Simulation summary

* NiAs-type CrSe, +3.6% shear, axes [1-100] and [0001]: PBEsol (remark: not the ground state) mean density of states in a window of roughly ±0.2 eV centred on EF 0.492 states/eV per atom, spin polarization around the Fermi energy 43.77 %, largest atomic spin magnetic moment 3.907 μB [experimental value: unstrained CrSe (P63/mmc): ordered moment 2.9 μB (powder, for Cr, in the basal plane, neutron diffraction)]
* hexagonal GaTe (space group P63/mmc): LDA (VWN) mean density of states in a window of roughly ±0.2 eV centred on EF 0.024 states/eV per atom
* Cu2AgNi (space group R3m): LDA mean density of states in a window of roughly ±0.2 eV centred on EF 0.538 states/eV per atom, mean carrier speed at the Fermi energy 5.409 10⁵ m/s
* L10 IrV, (001) in-plane biaxial strain of +1.5%, no out-of-plane cell relaxation: WC mean density of states in a window of roughly ±0.2 eV centred on EF 1.112 states/eV per atom, mean carrier speed at the Fermi energy 4.295 10⁵ m/s
* ordered CdS0.5Se0.5 (space group R-3m), (0001) in-plane biaxial strain of +1.6%: PBE (remark: doubtful: the average over energy may be far from the value at the Fermi level itself, and can even change the other way) mean density of states in a window of roughly ±0.2 eV centred on EF 0.112 states/eV per atom
* ordered Sn0.5Ge0.5Te2, ultrathin sheet: PBE mean density of states in a window of roughly ±0.2 eV centred on EF 0.657 states/eV per atom
* HfTeSe2, sheet: PBEsol mean density of states in a window of roughly ±0.2 eV centred on EF 0.117 states/eV per atom
* VInTe4 (space group P-6m2): vdW-DF-cx mean density of states in a window of roughly ±0.2 eV centred on EF 0.782 states/eV per atom, spin polarization around the Fermi energy 6.03 %, largest atomic spin magnetic moment 1.346 μB
* MoNbSnSe6 (space group P3m1), under 8 GPa: LDA mean density of states in a window of roughly ±0.2 eV centred on EF 0.378 states/eV per atom
* In6LaLi (space group P4/mmm), +2% [110] uniaxial strain: LDA mean density of states in a window of roughly ±0.2 eV centred on EF 0.493 states/eV per atom
* LuHf (space group P-6m2): revPBE mean density of states in a window of roughly ±0.2 eV centred on EF 1.248 states/eV per atom, mean carrier speed at the Fermi energy 2.821 10⁵ m/s
* HgNiF3 (space group Pm-3m): r2SCAN mean density of states in a window of roughly ±0.2 eV centred on EF 0.347 states/eV per atom, spin polarization around the Fermi energy 45.10 %, largest atomic spin magnetic moment 1.802 μB
* TaSbSe5 (space group I4mm): PBEsol mean density of states in a window of roughly ±0.2 eV centred on EF 0.433 states/eV per atom
* TaVN2 (space group P4/mmm): PBEsol mean density of states in a window of roughly ±0.2 eV centred on EF 0.700 states/eV per atom, mean carrier speed at the Fermi energy 5.074 10⁵ m/s, spin polarization around the Fermi energy 21.92 %, largest atomic spin magnetic moment 0.639 μB
* CsCl-type RuSc, -2.4% [001] uniaxial strain: WC mean density of states in a window of roughly ±0.2 eV centred on EF 0.948 states/eV per atom, mean carrier speed at the Fermi energy 5.011 10⁵ m/s
* CoPt2MnB2 (space group Cm), (001) in-plane biaxial strain of +3.6%, no out-of-plane cell relaxation: PBEsol mean density of states in a window of roughly ±0.2 eV centred on EF 0.712 states/eV per atom, spin polarization around the Fermi energy -26.74 %, largest atomic spin magnetic moment 3.114 μB, E_strain 38.63 meV per atom, mean in-plane stress σ∥ (positive = tensile) 14.56 GPa